First-principles data

[PBEsol] Hg5S2Se2Te (space group Imm2), Imm2 order with 29% unlike pairs: lattice parameter a = 4.338 angstrom, unit-cell edge length b = 4.338 angstrom, unit cell dimension c = 30.40 angstrom, crystallographic density D_x = 7.851 g/cc, average nearest-neighbor distance ⟨d_NN⟩ = 2.629 angstrom
[HSE06] S (space group P3121), at 1.5 GPa: calculated lowest direct bandgap = 2.794 eV
[HSE06@PBE] KI (potassium iodide) (space group Fm-3m): calculated band gap = 4.91 eV; vs lab value: band gap 6.2 eV (B1 (NaCl-type))
[LDA] B1 magnesium oxide, +1.5% biaxial strain in the (111) plane: cell volume per atom = 9.2 Å^3/atom; vs lab value: unstrained MgO (Fm-3m): volume 9.34 Å³/atom (diffraction)